{"formula": "orthorhombic O8Si2SnTi", "sg": "Pmmm, #47", "xc": "PBEsol", "formation energy from the elements [eV per atom]": -2.47}
{"formula": "monoclinic AgAl3", "sg": "C2/m, #12", "case": "+1.6% biaxial strain in the (001) plane", "xc": "EAM (force field)", "E(ε) − E(0) [meV/atom]": 3.206, "average in-plane stress (tensile positive) [GPa]": 1.808}
{"formula": "gray antimony (Sb)", "xc": "r²SCAN", "volume [Å³ per atom]": 31.5, "expt.": "volume 30.21 Å³/atom (299 K, diffraction)"}
{"formula": "SrAg2ZrSn2", "sg": "R3m", "case": "-0.8% biaxial strain in the (0001) plane", "xc": "MACE-MPA-0 (machine-learned potential)", "volume [Å³ per atom]": 25.8}
{"formula": "In2Ga6Se5S3", "sg": "P3m1", "case": "-0.75% biaxial strain in the (0001) plane", "xc": "PET-OMat-S+D3(BJ) (machine-learned potential)", "E(ε) − E(0) [meV/atom]": 0.945, "average in-plane stress (tensile positive) [GPa]": -0.844}
{"formula": "tetragonal CCrNV", "sg": "P4/mmm, #123", "xc": "PBEsol", "formation energy from the elements [eV per atom]": -0.52}
{"formula": "perovskite sodium zinc fluoride", "case": "+3% biaxial strain in the (001) plane", "xc": "PBE", "average electron effective mass [m_0]": 0.50}
{"formula": "magnetite (ferroferric oxide)", "case": "at 8 GPa", "xc": "WC", "calculated bandgap [eV]": 0.00}
{"formula": "CaAl2TiO6", "sg": "I-42m", "xc": "PBE", "volume [Å³ per atom]": 9.7}
{"formula": "rhombohedral InO3Sc", "sg": "R3c, #161", "case": "+1.5% biaxial strain in the (10-10) plane", "xc": "TPSS", "average electron effective mass [m_0]": 0.38}
{"formula": "trigonal S5SeSn2Zr", "sg": "P3m1, #156", "xc": "LDA", "average electron effective mass [m_0]": 0.55}
{"formula": "hexagonal MoS4V", "sg": "P-6m2, #187", "case": "-2.4% biaxial strain in the (0001) plane", "xc": "HSEsol", "magnetization M [μB per atom]": 0.17}